DFT results

We ran DFT-r2SCAN on ordered SnS0.4Te0.6 (space group Cm) (+2% biaxial strain in the (001) plane) and found that its average volume per atom is 31 Å3/atom.

We ran optB88-vdW on GaSBr (space group Pmn2_1) and found that its average volume per atom is 26 Å3/atom.

When sodium lithium zirconium selenide (NaLiZrSe3) (space group C2/m) (-0.8% biaxial strain in the (001) plane) is calculated with DFT-HSE06, the average volume per atom is 22 Å3/atom.

We ran HSE06+D3(BJ) on Ti3SO5 (space group P31m) and found that its average volume per atom is 13 Å3/atom.

We ran DFT (LDA) on tin silicide (SnSi5) (space group Imm2) (-4.5% uniaxial strain along [001]) and found that its average volume per atom is 21 Å3/atom.

Measurements on V3Ge (Pm-3n) find a volume of 13.55 Å³/atom (diffraction). When A15 V3Ge (space group Pm-3n) is calculated with DFT-HSE06, the average volume per atom is 13 Å3/atom.

We ran DFT-PBEsol on YZrZn6 (space group P-6m2) and found that its average volume per atom is 17 Å3/atom.

When the Pd-Zn-In compound PdZnIn4 (space group P4/mmm) is calculated with DFT-r2SCAN, the average volume per atom is 22 Å3/atom.

When the Pd-Ag-Zn compound Pd2AgZn (space group Fm-3m) (at 16 GPa) is calculated with HISS, the average volume per atom is 14 Å3/atom.

When ordered TlGaSe1.5Te0.5 (space group R3m) is calculated with BEEF-vdW, the average volume per atom is 33 Å3/atom.

We ran DFT-PBEsol on silver tantalum chloride (AgTaCl6) (space group R-3) (-0.75% biaxial strain in the (0001) plane) and found that its average volume per atom is 24 Å3/atom.

We ran DFT-PBEsol on palladium silicide (Pd2Si3) (space group P6_3/mmc) (-1.2% uniaxial strain along [0001]) and found that its average volume per atom is 15 Å3/atom.

Experimentally, unstrained Mg2GeO4 (Fd-3m) has a volume of 10.01 Å³/atom (diffraction). We ran rigid-ion Morse (force field) on spinel magnesium orthogermanate (+1.5% uniaxial strain along [001]) and found that its average volume per atom is 10 Å3/atom.

We ran PET-OMat-S (machine-learned potential) on SrHOI (space group P6_3mc) (at 6 GPa) and found that its average volume per atom is 20 Å3/atom.

We ran DFT-HSE06 on Y6AsPS4 (space group C2/m) and found that its average volume per atom is 22 Å3/atom.

We ran DFT-HSE06 on sodium aluminum vanadium oxide (NaAlVO4) (space group I-4) and found that its average volume per atom is 15 Å3/atom.